First-principles data

Task: estimate the LDA result for cubic MgRh3B (No. 221).
Answer: D(E) averaged from about 0.2 eV below to about 0.2 eV above E_F 0.741 states/eV per atom, shear modulus (VRH average) 112.9 GPa, Hill-averaged Young's modulus 287.8 GPa, C11 449.9 GPa, C12 94.29 GPa and C44 82.60 GPa

Task: estimate the HSE06 result for tetragonal BaFe2Se4 (No. 87) (remark: not the ground state).
Answer: D(E) averaged from about 0.2 eV below to about 0.2 eV above E_F 0.297 states/eV per atom, spin polarisation of the electronic states near the Fermi level 97.75 % and maximum local spin moment 3.064 μB
Measurements on it find an ordered moment of 2.09 μB (for Fe, 2 K, neutron powder diffraction).